First-principles data

At the PBE+D3 level, γ-GaSe shows an electron effective mass m* of 0.11 m0. Experiment gives GaSe (phase not stated) an electron mass of 0.3 m_e (along c, direct-gap conduction band minimum).
At the PBE+D3(BJ) level, In2SeS (P3m1) (at 3 GPa) shows a volume of 26 Å^3/atom.
At the SCAN level, RuSn2 (I4/mcm) (at 20 GPa) shows a volume of 17 Å^3/atom. Experiment gives RuSn2 (I4/mcm) at ambient pressure a volume of 19.37 Å³/atom (diffraction).
According to rigid-ion Morse (force field), tetragonal Mg2ZrTiO6 (P4/mmm) has a B0 of 176 GPa.